First-principles data

| formula | symmetry | case | observed | method | remark | result |
|---|---|---|---|---|---|---|
| perovskite KMgF3 | Pm-3m, #221 | potassium-site mercury (Hg_K), 1-in-7 replacement | - | BLYP | - | calculated widest gap near the Fermi level 4.870 eV; calculated gap between filled and empty levels 0.213 eV |
| PdNi3Ge2Si2 | Pm | - | - | rSCAN | - | calculated band gap 0.00 eV |
| ZnGeAs2 | - | (110) slab, about 8 Å thick, with phosphorus in place of the outermost arsenic | - | DFT-LDA | - | calculated smallest direct gap 0.848 eV |
| CrAsBr | R3m, #160 | arsenic-site silicon (Si_As) (site 2 of 2), with 25% silicon | - | optB88-vdW+U | - | net spin moment of the cell 11.09 μB; largest spin moment on one atom 3.263 μB |
| ordered Al0.75In0.25P0.25As0.75 | Amm2, #38 | - | - | GGA-PBEsol | - | shear modulus (Hill average) 37.02 GPa; Young's modulus (Hill average) 94.59 GPa; energy of mixing from In4PAs3 and Al4PAs3 in the Amm2 structure 7.652 meV/atom; Poisson's ratio (Hill average) 0.278; Vickers hardness (empirical estimate) 5.590 GPa; longitudinal speed of sound in a polycrystal 5.489 km/s |
| Ru2RhNiAl4 | R-3m, #166 | neutral rhodium-on-ruthenium antisite (Rh_Ru), 32-atom supercell | - | GGA-PBEsol | - | density of states within about 0.4 eV of the Fermi level 0.231 states/eV per atom |
| inverse perovskite Ca3PbO | - | oxygen-site phosphorus (P_O), 1-in-7 replacement | - | SevenNet-l3i5+D3(BJ) (machine-learned potential) | - | substitution energy 4.80 eV |
| In2AlSb3 | P3m1 | - | - | GGA-PBEsol | doubtful: the gap is so narrow that the bands may be crossed or inverted | calculated band gap 0.12 eV |
| ZrMo2O8 | - | sheet | - | GGA-PBE | - | ionization energy 8.80 eV |
| MoGeSi | Pnma, #62 | neutral silicon-site vacancy (V_Si), 24-atom supercell | - | GGA-PBEsol | - | mean outward shift of the defect site's first shell of neighbours 0.010 Å; largest shift of a host atom 0.095 Å |
| Au4Al | R-3m, #166 | - | - | GGA-PBEsol | - | energy of formation -0.15 eV/atom |
| Co2NiPtSi8 | P2/m, #10 | - | - | GGA-PBE | - | calculated band gap 0.00 eV |
| CuPt-ordered In0.5Ga0.5As | R3m, #160 | neutral arsenic-site vacancy (V_As) (next to 1 Ga and 3 In), 28-atom host supercell, chemical potentials taken from the elemental phases | - | GGA-PBE | doubtful: it includes the strain energy of another functional's geometry | defect formation energy 1.46 eV |
| GaBP2 | P-4m2, #115 | - | - | SevenNet-0 (machine-learned potential) | - | shear modulus (Hill average) 32.66 GPa; Young's modulus (Hill average) 88.19 GPa; Poisson's ratio (Hill average) 0.350; longitudinal speed of sound in a polycrystal 6.125 km/s; transverse speed of sound in a polycrystal 2.942 km/s; elastic Debye temperature 393.5 K |
| Pb3ZrTi2O9 | Pm, #6 | neutral zirconium-on-lead antisite (Zr_Pb) (4-fold site), 30-atom host supercell, chemical potentials taken from the elemental phases | - | PET-OMAD-S (machine-learned potential) | - | defect formation energy -2.55 eV |
| B3 MgTe | - | - | MgTe (P63mc): volume = 33.00 Å³/atom (diffraction) | PET-OMat-S (machine-learned potential) | - | volume 34.5 Å³/atom |